rhombohedral Zr$_{3}$O [R$\bar{3}$c, No. 167], +2.25% uniaxial strain parallel to [11$\bar{2}$0]
functional: DFT (r2SCAN)
cell length a: 5.651 Å
c-axis length: 15.50 Å
ρ: 6.630 g/cc
avg. NN distance r$_{NN}$: 2.264 Å
min. O–1NN distance: 2.251 Å
distance from oxygen to the furthest atom in its first coordination sphere: 2.297 Å
experiment: unstrained Zr3O (R-3c): a = 5.63, c = 15.592 Å (diffraction)

orthorhombic Cd$_{2}$FeHgTe$_{4}$ [Pmm2, No. 25], +1.5% uniaxial strain parallel to [010]
functional: hybrid DFT (HSE06)
cell length a: 4.599 Å
length of lattice vector b: 9.312 Å
c-axis length: 6.358 Å
ρ: 6.047 g/cc
avg. NN distance r$_{NN}$: 2.772 Å
min. Hg–1NN distance: 2.839 Å

tetragonal Zn$_{4}$Cu$_{3}$ [I4/mmm, No. 139], -1.5% uniaxial strain parallel to [110]
functional: DFT (r2SCAN)
cell length a: 2.942 Å
c-axis length: 20.49 Å
ρ: 8.466 g/cc
avg. NN distance r$_{NN}$: 2.504 Å
min. Cu–1NN distance: 2.487 Å
distance from copper to the furthest atom in its first coordination sphere: 2.999 Å

SnSi6C3 [R3m]
functional: r2SCAN+rVV10
cell length a: 3.142 Å
c-axis length: 51.21 Å
ρ: 3.678 g/cc
avg. NN distance r$_{NN}$: 2.016 Å

cubic MnRh$_{2}$Ga [Fm$\bar{3}$m, No. 225], ferromagnetic alignment
functional: DFT-PBEsol
cell length a: 5.971 Å
ρ: 10.31 g/cc
avg. NN distance r$_{NN}$: 2.585 Å

tetragonal CsSrBi [P4/nmm, No. 129], under an applied pressure of 3 GPa
functional: hybrid DFT (HSE06)
cell length a: 5.496 Å
c-axis length: 8.656 Å
ρ: 5.456 g/cc
avg. NN distance r$_{NN}$: 3.419 Å

tetragonal Pd$_{8}$Ag [I4/mmm, No. 139], under biaxial strain of +3.6% in the (001) plane
functional: DFT (r2SCAN)
cell length a: 8.637 Å
c-axis length: 3.720 Å
ρ: 11.48 g/cc
avg. NN distance r$_{NN}$: 2.749 Å
min. Pd–1NN distance: 2.737 Å
distance from palladium to the furthest atom in its first coordination sphere: 2.899 Å

CrB-type scandium monosilicide, under biaxial strain of +3% in the (100) plane
functional: DFT (r2SCAN)
cell length a: 3.922 Å
length of lattice vector b: 10.20 Å
c-axis length: 3.771 Å
ρ: 3.216 g/cc
avg. NN distance r$_{NN}$: 2.638 Å
min. Sc–1NN distance: 2.790 Å
experiment: ScSi (Cmcm): a = 3.988, b = 9.882, c = 3.659 Å (powder, experimental cell quoted from ICSD 42946, on the paper's own axes); unstrained ScSi (Cmcm): density 3.363 g/cm³ (X-ray)

rhombohedral HfInS$_{2}$ [R$\bar{3}$m, No. 166]
functional: DFT (r2SCAN)
cell length a: 3.553 Å
c-axis length: 26.89 Å
ρ: 6.056 g/cc
avg. NN distance r$_{NN}$: 2.649 Å

cubic RhCo$_{3}$N [Pm$\bar{3}$m, No. 221]
functional: DFT-PBEsol
cell length a: 3.729 Å
ρ: 9.404 g/cc
avg. NN distance r$_{NN}$: 2.019 Å

tetragonal Fe$_{4}$PtPd$_{2}$Ni$_{3}$ [P4mm, No. 99]
functional: DFT-PBEsol
cell length a: 2.602 Å
c-axis length: 18.02 Å
ρ: 10.99 g/cc
avg. NN distance r$_{NN}$: 2.516 Å

cubic MgAuSb [F$\bar{4}$3m, No. 216]
functional: DFT (r2SCAN)
cell length a: 6.473 Å
ρ: 8.402 g/cc
avg. NN distance r$_{NN}$: 2.803 Å
min. Au–1NN distance: 2.803 Å
distance from gold to the furthest atom in its first coordination sphere: 2.803 Å

Ni3Pt4Cu [P4/mmm], +2% uniaxial strain along [001]
functional: DFT-PBEsol
cell length a: 2.675 Å
c-axis length: 14.55 Å
ρ: 16.26 g/cc
avg. NN distance r$_{NN}$: 2.616 Å
min. Pt–1NN distance: 2.605 Å
distance from platinum to the furthest atom in its first coordination sphere: 2.675 Å

trigonal Pb$_{2}$BO$_{3}$Br [P321, No. 150]
functional: DFT (r2SCAN)
cell length a: 4.996 Å
c-axis length: 6.767 Å
ρ: 6.279 g/cc
avg. NN distance r$_{NN}$: 1.934 Å
experiment: a = 4.96, c = 6.733 Å

monoclinic TiMoTaC$_{3}$ [C2, No. 5]
functional: DFT (r2SCAN)
cell length a: 5.369 Å
length of lattice vector b: 9.314 Å
c-axis length: 3.101 Å
ρ: 9.463 g/cc
avg. NN distance r$_{NN}$: 2.179 Å

TaNbN2 [Imm2], +2.4% biaxial strain in the (001) plane
functional: DFT (r2SCAN)
cell length a: 3.017 Å
length of lattice vector b: 5.905 Å
c-axis length: 5.041 Å
ρ: 11.16 g/cc
avg. NN distance r$_{NN}$: 2.236 Å
min. N–1NN distance: 2.235 Å

CrB-type VB [Cmcm]
functional: DFT-PBEsol
cell length a: 3.016 Å
length of lattice vector b: 7.975 Å
c-axis length: 2.949 Å
ρ: 5.783 g/cc
avg. NN distance r$_{NN}$: 1.999 Å
experiment: a = 3.062, b = 8.05, c = 2.973 Å (295 K, diffraction, on the paper's own axes), density 5.6 g/cm³ (specific gravity)

tetragonal Ca$_{2}$NiO$_{4}$ [I4/mmm, No. 139], without spin polarization
functional: DFT (r2SCAN)
cell length a: 3.688 Å
c-axis length: 11.69 Å
ρ: 4.237 g/cc
avg. NN distance r$_{NN}$: 1.987 Å

D024 TiNi$_{3}$
functional: DFT (r2SCAN)
cell length a: 5.056 Å
c-axis length: 8.242 Å
ρ: 8.152 g/cc
avg. NN distance r$_{NN}$: 2.489 Å
d$_{min}$(Ni–any atom): 2.442 Å
experiment: a = 5.109, c = 8.319 Å (D0_24, 74.77 at.% Ni)

tetragonal CsNaMg$_{2}$P$_{2}$ [P4mm, No. 99]
functional: hybrid DFT (HSE06)
cell length a: 4.368 Å
c-axis length: 8.528 Å
ρ: 2.719 g/cc
avg. NN distance r$_{NN}$: 2.857 Å

monoclinic HfSnSSe$_{3}$ [Cm, No. 8]
functional: r2SCAN+rVV10
cell length a: 13.96 Å
length of lattice vector b: 3.745 Å
c-axis length: 6.554 Å
ρ: 6.182 g/cc
avg. NN distance r$_{NN}$: 2.612 Å
conventional-cell β: 117.4 degrees

orthorhombic Cr$_{2}$B$_{3}$ [Cmcm, No. 63], -0.5% uniaxial strain parallel to [010]
functional: DFT (r2SCAN)
cell length a: 2.917 Å
length of lattice vector b: 18.02 Å
c-axis length: 2.939 Å
ρ: 5.865 g/cc
avg. NN distance r$_{NN}$: 1.903 Å
min. B–1NN distance: 1.698 Å
experiment: Cr2B3 (Cmcm): a = 3.026, b = 18.115, c = 2.954 Å (diffraction, on the paper's own axes); unstrained Cr2B3 (Cmcm): density 5.6 g/cm³ (theoretical density)

monoclinic C$_{4}$H$_{9}$NO$_{4}$Se [Pc, No. 7], under biaxial strain of +0.8% in the (001) plane
functional: r2SCAN+D3(BJ)
cell length a: 7.177 Å
length of lattice vector b: 4.888 Å
c-axis length: 11.99 Å
ρ: 1.921 g/cc
avg. NN distance r$_{NN}$: 1.153 Å
min. H–1NN distance: 1.024 Å

cubic Rh$_{7}$In [Fm$\bar{3}$m, No. 225]
functional: DFT (r2SCAN)
cell length a: 7.713 Å
ρ: 12.09 g/cc
avg. NN distance r$_{NN}$: 2.727 Å